Compound & Symmetry & System & Method & Computed energy band gap [eV] & experiment \\
\hline
Cd2SSe & R3m & - & HSE06@PBE & 1.5 & - \\
Al$_3$GaO$_6$ & R3 & - & HSE & 6.7 & Al3GaO6 (alloy, R-3c): band gap = 7.88 eV (film, XPS energy-loss onset) \\
Li$_4$ZrTiSi$_2$O$_{10}$ & P4mm & - & GGA-PBEsol & 3.3 & - \\
thortveitite-type In$_2$Ge$_2$O$_7$ (110) & C2/m & 10.5-Å-thick slab & PBE0@PBE & 4.1 & bulk In2Ge2O7 (C2/m): band gap = 4.43 eV \\